Simulation summary

crystal & space group & case & method & remark & result & measured \\
\hline
MoO3-II & P2_1/m & - & LDA+U & - & calculated widest gap near the Fermi level 1.616 eV; calculated gap between filled and empty levels 1.616 eV & MoO3 (orthorhombic alpha-MoO3, Pnma): band gap 3.2 eV \\
MgCd2ZnO4 & P3m1 & V_{Zn}⁰ center, periodic cell with 32 atoms & DFT-LDA & - & net spin moment of the cell 0.000 μB; largest spin moment on one atom 0.000 μB & - \\
Ga2TeS & R3m & - & PET-OMat-S+D3(BJ) (machine-learned potential) & - & volume 25.7 Å³ per atom & - \\
SnPbSTe & Cm & (010)-oriented surface, 8.8 Å thick layer & WC & - & electron affinity 3.66 eV & - \\
Cs2PbGeBr6 & I4/m & - & HSE06@PBE & - & calculated band gap 1.90 eV & - \\
GaAl3N4 & Pm & - & DFT (PBEsol) & - & static dielectric constant 9.0 & - \\
Mg16ScAl12 & I-43m & Ag_{Mg} center (16-fold site), sublattice concentration 1/16 & r2SCAN meta-GGA & - & density of states within about 0.4 eV of the Fermi level 0.358 states/eV per atom & - \\
K2PdH4 & I4/mmm & - & DFT (PBEsol) & - & formation energy -0.32 eV per atom & - \\
HfZrSiGeO8 & Pm & - & DFT (PBE) & - & electron effective mass 0.86 electron masses & - \\
Ge7Sn & Pmn21 & neutral Ge vacancy (site 6 of 7), 32-atom cell, Ge-rich & MACE-MPA-0 (machine-learned potential) & - & formation energy 1.99 eV & - \\
alpha-SnO & P4/nmm & neutral Sn interstitial, 32-atom cell & PBE+D3 & - & density of states within about 0.4 eV of the Fermi level 0.163 states/eV per atom & - \\
beta-MgCl2 & P-3m1 & Cl_{i}⁰ center, 72-atom supercell at +1% equibiaxial strain parallel to (0001), Mg-rich growth conditions & SevenNet-0+D3(BJ) (machine-learned potential) & - & formation energy 3.96 eV & - \\
CsRbTl2BrCl5 & Imm2 & - & DFT (PBEsol) & - & mean distance from Rb to its 12 nearest neighbours 3.958 Å & - \\
Ag9InSnSb & P4mm & - & DFT (PBE) & - & density of states within about 0.4 eV of the Fermi level 0.324 states/eV per atom & - \\
Mg2SnGeO6 & R3 & Sn_{Ge}⁰ center, 40-atom supercell, referenced to the pure elements & DFT (PBEsol) & - & formation energy 0.48 eV & - \\
Cs2MoTlF6 & Fm-3m & (110)-oriented surface, 10.1 Å thick layer & DFT (PBE) & - & surface energy 0.21 J/m² & - \\
Zn7S2Se2Te3 & P1 & V_{Se}⁰ center (site 2 of 2), periodic cell with 28 atoms & HSE06 hybrid DFT & - & calculated widest gap near the Fermi level 2.096 eV; calculated gap between filled and empty levels 2.096 eV & - \\
In4AlGa3N8 & Pm & - & SevenNet-0 (machine-learned potential) & - & bulk modulus 150 GPa & - \\
CaGa2Sb2 & R-3m & (11-20) surface, 4.4 Å film & DFT-LDA & - & electron affinity 3.64 eV & - \\
GaAlN2 & P-4m2 & - & DFT (PBEsol) & - & lattice constant a 3.141 Å; lattice constant c 8.851 Å & - \\
clausthalite (PbSe) & - & (110)-oriented surface, 8.8 Å thick layer & WC & - & ionization energy 4.62 eV & - \\
rock-salt NiH & - & - & DFT (PBE) & - & mean Fermi velocity 4.077 10⁵ m/s & - \\
rutile (TiO2) & - & In_{Ti} center, sublattice concentration 1/8 & AM05 & doubtful: it includes the strain energy of another functional's geometry & substitution energy 6.76 eV & - \\
GeCo & Pm-3m & - & DFT (PBE) & - & volume 12.6 Å³ per atom & - \\